Mg2TaN3 in C2/m | DFT (LDA) (remark: doubtful: it includes the strain energy of another functional's geometry) | E_f -1.7 eV/atom
FeIr3Ag2Rh10 in P4mm, middle dopant–dopant configuration | DFT-HSE06 (remark: doubtful: it includes the strain energy of another functional's geometry) | pair interaction energy E_int (negative values indicate attraction) 0.370 eV
Zr2PS2 in R-3m, two-dimensional crystal, 2 layers thick | BEEF-vdW | density of states N(E) averaged over approximately E_F ± 0.2 eV 0.392 states/eV per atom
Ca2PtSi in R3m, neutral Si-on-Pt antisite defect, 28-atom cell, chemical potentials of the pure elements | DFT-PBEsol (remark: doubtful) | defect formation enthalpy ΔH_f 1.3 eV
HfTi2SiO8 in P2 | RS-DDH | theoretical largest E_g near the Fermi energy 4.418 eV | theoretical HOMO-LUMO energy gap ΔE_HL 4.418 eV
KZn2BO3Br2 in R32, neutral B vacancy, cell size N_atoms = 36 | DFT-HSE06 | theoretical largest E_g near the Fermi energy 2.694 eV | theoretical HOMO-LUMO energy gap ΔE_HL 1.067 eV | total spin moment per cell 3 μB | largest on-site spin moment 0.775 μB; vs experiment: undoped KZn2BO3Br2 (R32): optical gap = 6.01 eV (UV absorption edge)
BaOsF6 in R-3m | DFT-r2SCAN | magnetic moment 0.2 Bohr magnetons per atom
Mg2HfZr3N6 in C2/m | SevenNet-0 (machine-learned potential) | VRH shear modulus G 104.9 GPa | Hill-averaged Young's modulus 267.6 GPa | Voigt-Reuss-Hill Poisson ratio ν_VRH 0.275 | longitudinal wave speed c_L in a polycrystal 7.018 km/s | aggregate shear-wave velocity V_S 3.908 km/s | elastic Debye temperature θ_D 569.4 K
VCoSi(001) surface in Pnma, film thickness 6.8 Å | DFT-PBEsol | surface energy 3.2 J m-2
Zn3S2Se in P31m, (10-10) surface, 17.3 Å film | DFT-HSE06 | theoretical direct band gap 3.170 eV
Na2MgZrSe4 in P2/m | DFT-HSE06 | theoretical largest E_g near the Fermi energy 1.489 eV | theoretical HOMO-LUMO energy gap ΔE_HL 1.489 eV
Ca2CrSbO6 in P21/c | MACE-MPA-0 (machine-learned potential) | average volume per atom 12 Å³ per atom
Li2MgMnF6 in R3, neutral Mg vacancy, 40-atom cell, chemical potentials of the pure elements | r2SCAN+rVV10 | defect formation enthalpy ΔH_f 6.5 eV
ordered Mg0.5Cd0.5Te in P1, Ag substitutional on Cd (site 1 of 2), site fraction 1/8 | DFT-r2SCAN | lattice constant a 4.593 Å | b 7.956 Å | c-axis lattice parameter 7.942 Å | doped-site bond distance d_avg, averaged over the 4 nearest neighbours 2.788 Å | volumetric strain based on volume per atom -0.611 %
TaW3Mo4 in Pmmm | DFT-r2SCAN | lattice constant a 3.170 Å | b 4.491 Å | c-axis lattice parameter 8.974 Å
Fe8Sn(001) surface in I4/mmm, film thickness 5.3 Å | DFT (LDA) | density of states N(E) averaged over approximately E_F ± 0.2 eV 1.195 states/eV per atom | spin polarisation of the electronic states near the Fermi level -33.65 % | largest on-site spin moment 2.561 μB
ScPd6Sn2(10-10) surface in P-62m, film thickness 19.4 Å | DFT-HSE06 | density of states N(E) averaged over approximately E_F ± 0.2 eV 0.246 states/eV per atom
CsGaH4 in Pnma | DFT-HSE06 (remark: doubtful: two programs disagree under PBEsol) | E_f -0.2 eV/atom
Ti2TaRu6Al3 in P-3m1, neutral Ti-on-Al antisite defect (site 1 of 2), cell size N_atoms = 36 | DFT-r2SCAN | mean outward relaxation of the nearest neighbours around the defect -0.015 Å | maximum host-atom displacement 0.049 Å
Au2Zn2Al in P2/c | AM05 | density of states N(E) averaged over approximately E_F ± 0.4 eV 0.282 states/eV per atom
CuInSn in P4/nmm, (100) surface, 9.0 Å film | DFT-r2SCAN | mean nearest-neighbour distance 2.686 Å | z_max − z_min of the slab's atomic positions 6.862 Å | shortest interatomic distance 2.589 Å
fct FePt, Ga substitutional on Fe, site fraction 1/16 | DFT-r2SCAN | density of states N(E) averaged over approximately E_F ± 0.4 eV 0.582 states/eV per atom | spin polarisation of the electronic states near the Fermi level -54.52 % | largest on-site spin moment 3.325 μB
SrIn2SnO6 in R3, Sb substitutional on Sn, site fraction 1/4 | DFT-HSE06 | theoretical largest E_g near the Fermi energy 2.657 eV | theoretical HOMO-LUMO energy gap ΔE_HL 0.000 eV
USiS in P4/nmm, Ta substituting for U, 1 in 8 | v2-sregTM | density of states N(E) averaged over approximately E_F ± 0.4 eV 1.042 states/eV per atom | spin polarisation of the electronic states near the Fermi level 57.80 % | total spin moment per cell 13.43 μB | largest on-site spin moment 2.049 μB